DFT results

formula  space group  method  average volume per atom [Å³/atom]  experiment
AlN  Fm-3m  r2SCAN meta-GGA  8.2  AlN (P63mc): volume 10.43 Å³/atom (diffraction)
barium zirconium nitride (BaZrN2)  No. 122  r2SCAN meta-GGA  19.4  -